Simulation summary

Mg4TeSe3 (P-43m) | PBEsol+D3 | bulk elastic modulus: 49 GPa
GeSi5 (Imm2), +1% uniaxial strain along [001] | HSE06@PBE | calculated bandgap energy: 1.05 eV
ThCr2Si2-type BaRu2As2 | GGA-PBE | average volume per atom: 21.7 Å^3/atom
ErS2 (P4/nmm) | PET-OMat-S (machine-learned potential) | heat of formation: -1.65 eV/atom
PtNi3Ge2Si2 (Pm), -1.5% biaxial strain in the (001) plane, other dimensions held | GGA-PBEsol | density of electronic states g(E) within roughly 0.2 eV on either side of the Fermi level: 0.334 states/eV per atom
In2V2O3S3 (C2), +1.6% biaxial strain in the (001) plane | HSE06 | maximum spin magnetic moment on a single atom: 1.478 μB
TaNbC (P3m1), P3m1 order with 10% unlike pairs | r²SCAN (remark: doubtful: it includes the strain energy of another functional's geometry) | heat of formation: -0.67 eV/atom
BaPbTi2O6 (Pmm2), -1.5% biaxial strain in the (100) plane | r²SCAN (remark: doubtful: it relaxed to a cell whose proportions differ from the given one's by over 8%) | directional harmonic mean hole mass ⟨1/mh*⟩⁻¹: 1.229 m₀ | total energy per atom referenced to zero strain: 4.090 meV/atom | mean biaxial stress (tension positive): -3.279 GPa
K2Zn3P2Br2 (Ima2) | GGA-PBE | CBM effective mass: 0.28 m₀
GaAlSb2 (R3m) | PBEsol+D3(BJ) | average volume per atom: 28.0 Å^3/atom
paraelectric lithium tantalate, -2% uniaxial strain along [0001] | CHGNet 0.3.0 (machine-learned potential) | total energy per atom referenced to zero strain: 2.149 meV/atom | uniaxial stress (tension positive): -3.135 GPa
PbSiC2 (P3m1), on the lattice of SnSiC2 | GGA-PBE | ⟨dNN⟩: 1.971 Å | average of the 4 shortest interatomic distances from the Pb site: 2.163 Å
ordered NbSe1.5Te0.5, freestanding sheet, +2% biaxial strain in its plane | CHGNet 0.3.0 (machine-learned potential) | total energy per atom referenced to zero strain: 5.857 meV/atom | average in-plane stress (tensile positive): 1.262 N/m
Al2B2N3P (Pmm2) | rev-vdW-DF2 | average volume per atom: 12.5 Å^3/atom
zinc blende boron phosphide | LDA | average volume per atom: 11.3 Å^3/atom; vs experimental value: volume 11.68 Å³/atom (diffraction)
rutile niobium dioxide (P42/mnm) | r²SCAN | average volume per atom: 11.8 Å^3/atom; vs experimental value: NbO2 (I41/a): volume 11.68 Å³/atom (diffraction)
Al13Os4 (C2/m) | GGA-PBE | density of electronic states g(E) within roughly 0.4 eV on either side of the Fermi level: 0.253 states/eV per atom
Al4NPAs2 (R3m) | LDA (remark: doubtful: it includes the strain energy of another functional's geometry) | heat of formation: -0.58 eV/atom
willemite-II silicon nitride, +2% biaxial strain in the (001) plane | PET-OMat-S+D3(BJ) (machine-learned potential) | total energy per atom referenced to zero strain: 9.432 meV/atom | mean biaxial stress (tension positive): 7.625 GPa
sodium orthoantimonate (I-43m) | HSE06@PBE | calculated bandgap energy: 3.97 eV
Cs2YAgCl6 (Fm-3m), +2% biaxial strain in the (001) plane | HSE06@PBE | calculated bandgap energy: 5.29 eV
TiSn3S4Se4 (C2/m) | SevenNet-l3i5 (machine-learned potential) | minimum optical phonon frequency ω_min at the Γ point (imaginary modes negative): 39.50 cm^-1
ordered Hf0.5Zr0.5SiO4 (I-4m2), +1% biaxial strain in the (110) plane, other dimensions held | GGA-PBE (remark: doubtful) | CBM effective mass: 2.03 m₀
L10 MnGa (P4/mmm), at 3 GPa | GGA-PBEsol | calculated bandgap energy: 0.00 eV